compound & space group & system & functional & remark & result & experimental value \\
\hline
monoclinic Mg2SiGeO6 & C2/m & - & DFT-PBEsol & - & static dielectric constant κ 16.6 & - \\
tetragonal BiTi2 & I4/mmm & - & DFT-PBEsol & - & near-Fermi-level density of states (DOS, window half-width ≈ 0.2 eV) 1.217 states/eV per atom & - \\
tetragonal Sn2PdLa5 & I4/mmm & - & DFT-PBEsol & - & near-Fermi-level density of states (DOS, window half-width ≈ 0.4 eV) 1.067 states/eV per atom; Hill shear modulus 21.02 GPa; VRH Young's modulus 55.89 GPa; maximum zone-centre vibrational frequency of the computational cell 143.8 1/cm; Poisson's ratio (Hill) 0.330; longitudinal acoustic velocity (polycrystalline average) 3.276 km s⁻¹ & - \\
monoclinic Sn5GeSi3C & Cm & -3% biaxial strain parallel to (001) & PET-OMat-S (machine-learned potential) & - & elastic strain energy 15.26 meV/atom; average in-plane stress (σxx + σyy)/2 (tensile > 0) -3.305 GPa & - \\
YNbO4 & Cmcm & - & DFT-HSE06 & - & calculated VBM–CBM gap 5.85 eV & YNbO4 (monoclinic fergusonite, C2/c): band gap = 4.55 eV (powder, UV-vis diffuse reflectance) \\
tetragonal Sn2Cu & I4/mcm & - & DFT-PBEsol & - & near-Fermi-level density of states (DOS, window half-width ≈ 0.2 eV) 0.403 states/eV per atom & - \\
trigonal HgPb2Se2Te & P-3m1 & - & DFT (LDA) & - & lowest optical-branch frequency at the BZ center (negative for an imaginary mode) 37.81 1/cm & - \\
Mn3Pb & P4mm & - & MACE-MPA-0 (machine-learned potential) & doubtful & E_form 0.39 eV per atom & - \\
rhombohedral Lu2C3N6 & R32 & +0.75% biaxial strain parallel to (10-10) & DFT-PBEsol & - & elastic strain energy 0.894 meV/atom; average in-plane stress (σxx + σyy)/2 (tensile > 0) 1.285 GPa & - \\
trigonal ZnMg3Si2O8 & P-3m1 & - & DFT-r2SCAN & - & lowest optical-branch frequency at the BZ center (negative for an imaginary mode) 131.1 1/cm; isotropic average of the lattice thermal conductivity tensor at room temperature 4.683 W/(m·K); phonon thermal conductivity perpendicular to the c-axis at room temperature 3.372 W/(m·K); c-axis lattice thermal conductivity at room temperature 7.306 W/(m·K); average κL at room temperature (isotopically pure) 4.778 W/(m·K) & - \\
hexagonal ordered Zr0.5Ti0.5As & P-6m2 & - & PET-OMat-S (machine-learned potential) & without LO-TO splitting & highest Γ-point phonon frequency 280 1/cm & - \\
Cs2AuAs & Cmcm & - & DFT-PBEsol & doubtful & static dielectric constant κ 14.2 & - \\
tetragonal Cd4SbAsBr2 & I-4 & keeping the Cd4SbAsI2 lattice & r2SCAN0 & - & calculated lowest direct band-gap energy E_dir 2.109 eV & - \\
orthorhombic Bi3Al5Se3 & Pmm2 & - & rSCAN & doubtful: it includes the strain energy of another functional's geometry & E_form -0.39 eV per atom & - \\
monoclinic Te2AsPCl2 & Pm & - & HSE06+D3 & - & volumetric mass density 4.415 g/cm³; nearest-neighbor distance averaged over all atoms 2.468 Å; mean separation ⟨d⟩ between arsenic and its 6 closest neighbors 2.746 Å; mean separation ⟨d⟩ between phosphorus and its 6 closest neighbors 2.871 Å & - \\
inverse Heusler CoFe2Si & F-43m & +1.5% biaxial strain parallel to (001) & PET-OMat-S (machine-learned potential) & - & elastic strain energy 4.264 meV/atom; average in-plane stress (σxx + σyy)/2 (tensile > 0) 4.098 GPa & - \\